crystal & symmetry & theory & volume [Å³ per atom] & experiment \\
\hline
Te & Pm-3m, #221 & PBE+D3(BJ) & 31.1 & Te (P3121): volume 33.99 Å³/atom (diffraction) \\